DFT results

Crystal & Space group & System & Theory & Remark & Result & expt. \\
\hline
intermetallic BaPt$_2$Cd & R$\bar{3}$m, no. 166 & - & r2SCAN & - & V/N 26 Å³/atom & - \\
intermetallic V$_5$Fe$_2$Ru & Cmmm, no. 65 & - & r2SCAN & doubtful: the cells may be in different spin or electronic states, so their differences needn't come from the stated change & electronic density of states near the Fermi level (within about 0.4 eV) 0.760 states/eV per atom; highest zone-center phonon frequency of the computed cell 310.7 cm^-1; ΔH$_{mix}$ relative to V$_5$Ru$_3$ (Cmmm) and V$_5$Fe$_3$ (Cmmm) 3.077 meV/atom & - \\
lead niobium oxide (Pb$_2$NbO$_4$) & I4/mmm, no. 139 & - & HSE06 & - & V/N 15 Å³/atom & - \\
cadmium scandium oxide (Cd$_2$Sc$_2$O$_5$) & R3m, no. 160 & - & SCAN+rVV10 & doubtful: it includes the strain energy of another functional's geometry & formation enthalpy -2.6 eV atom⁻¹ & - \\
lead cadmium telluride (Pb$_4$CdTe$_5$) & I4/mmm, no. 139 & - & MACE-MPA-0 (machine-learned potential) & - & formation enthalpy -0.4 eV atom⁻¹ & - \\
barium magnesium sulfide (BaMgS$_2$) & Pnma, no. 62 & - & PBEsol & - & bulk modulus 33 GPa & - \\
ordered PbHg$_2$Se$_{1.5}$S$_{1.5}$ & P1, no. 1 & - & r2SCAN & - & V/N 29 Å³/atom & - \\
cinnabar CdTe & P3$_1$21, no. 152 & - & AM05 & - & V/N 31 Å³/atom & CdTe (F-43m): volume = 34.01 Å³/atom (diffraction) \\
ordered Cd$_{0.6}$Zn$_{0.4}$Se$_{0.2}$S$_{0.2}$Te$_{0.6}$ & Cm, no. 8 & - & PBEsol & - & bulk modulus 50 GPa & - \\
Zn$_3$AsCl$_2$I & Pm, no. 6 & at the lattice parameters of Zn$_3$PCl$_2$I & PBEsol+D3(BJ) & - & theoretical band-gap energy 1.3 eV & - \\
intermetallic Nb$_2$IrPt$_5$ & I4/mmm, no. 139 & uniaxial strain ∥ [100]: -1% & HSE06 & - & V/N 15 Å³/atom & - \\
ordered InSi$_{0.5}$Ge$_{0.5}$S$_3$ & Cm, no. 8 & - & optB86b-vdW & doubtful: it includes the strain energy of another functional's geometry & formation enthalpy -0.6 eV atom⁻¹ & - \\
tungsten vanadium carbide (WV$_2$C$_2$) & R$\bar{3}$m, no. 166 & - & PBEsol & - & min. optical phonon freq. at Γ (imag. as negative) 174.2 cm^-1 & - \\
ordered Hg$_{0.25}$Zn$_{0.75}$S$_{0.5}$Te$_{0.5}$ & P3m1, no. 156 & - & SevenNet-l3i5 (machine-learned potential) & - & bulk modulus 46 GPa & - \\
ordered In$_{0.5}$Al$_{0.25}$Ga$_{0.25}$As$_{0.5}$Sb$_{0.5}$ & Pm, no. 6 & - & HSE06 & - & theoretical E$_g$ (direct) 0.529 eV; modulus of rigidity (Hill average) 31.77 GPa; polycrystalline Young's modulus (Hill) 80.10 GPa; ν (Hill average) 0.261; estimated Vickers hardness (empirical correlation) 4.797 GPa; polycrystalline longitudinal elastic wave velocity v$_l$ 4.339 km/s & - \\
Ge$_3$Si$_{11}$ & R3m, no. 160 & - & TM & doubtful: it includes the strain energy of another functional's geometry & formation enthalpy 0.0 eV atom⁻¹ & - \\
ordered MgSe$_{0.25}$Te$_{0.75}$ & R3m, no. 160 & (0001)-plane biaxial strain: -2.4%, cell clamped out of plane & PBEsol & - & min. optical phonon freq. at Γ (imag. as negative) 23.85 cm^-1; ε$_∞$ (isotropic average) 5.493; directionally averaged long-wavelength refractive index 2.344; n$_e$ − n$_o$ 0.003 & - \\
iridium cobalt germanide (IrCoGe$_4$) & P4/mmm, no. 123 & - & PBEsol & - & electronic density of states near the Fermi level (within about 0.4 eV) 0.438 states/eV per atom & - \\
Sc4Au3Tl & R-3m & at 3 GPa & MACE-MPA-0 (machine-learned potential) & without LO-TO splitting & highest phonon wavenumber at q = 0 (without LO–TO splitting) 188 cm^-1 & - \\
tin hafnium oxide (Sn$_2$HfO$_4$) & P4$_2$/mbc, no. 135 & - & PBEsol & - & V/N 17 Å³/atom & - \\
ordered SrCuP$_{0.5}$As$_{0.5}$ & P$\bar{6}$m2, no. 187 & - & PET-OMat-S (machine-learned potential) & - & formation enthalpy -0.8 eV atom⁻¹ & - \\
intermetallic ZrTa$_2$Nb$_3$ & P4/mmm, no. 123 & - & PBEsol & - & formation enthalpy 0.0 eV atom⁻¹ & - \\
magnesium hafnium fluoride (MgHfF$_6$) & C2/m, no. 12 & - & r²SCAN+D3(BJ)-ATM & - & ε(0) 5 & - \\
Ta2O5 & Cmmm & +3.6% shear strain between [100] and [010] & TASK & - & theoretical band-gap energy 3.3 eV & unstrained Ta2O5 (phase not stated): band gap = 4.0 eV \\
ordered BaS$_{0.25}$Se$_{0.75}$ & Cmmm, no. 65 & under biaxial strain of -1.2% in the (100) plane & r2SCAN & - & V/N 35 Å³/atom & - \\
Ti2Nb2Ru & R-3m & - & HISS & doubtful: the cell and its end members may not have kept one structure & ΔH$_{mix}$ relative to Ti$_4$Ru (R$\bar{3}$m) and Nb$_4$Ru (R$\bar{3}$m) 90.59 meV/atom & - \\
Ca$_2$GeAl & Cmcm, no. 63 & - & r2SCAN & - & V/N 24 Å³/atom & - \\
cubic ZrN & - & - & HSE06 & - & V/N 12 Å³/atom & volume = 11.99 Å³/atom (diffraction) \\
Au$_3$Ga$_3$SSe$_5$ & Cm, no. 8 & - & r²SCAN+D3(BJ) & - & mean Au-site bond distance (CN = 4) 2.714 Å & - \\
CaO2 & C2/c & - & PBEsol & without LO-TO splitting & highest phonon wavenumber at q = 0 (without LO–TO splitting) 889 cm^-1 & - \\
intermetallic TaPd & Pmma, no. 51 & - & rMS-RPBEl & - & electronic density of states near the Fermi level (within about 0.2 eV) 0.943 states/eV per atom; ⟨v$_F$⟩ 3.648 10⁵ m/s & - \\
stibnite Sb$_2$S$_3$ & Pnma, no. 62 & uniaxial strain ∥ [001]: +1% & rVV10 & - & V/N 26 Å³/atom & unstrained Sb2S3 (Pnma): volume = 24.36 Å³/atom (diffraction) \\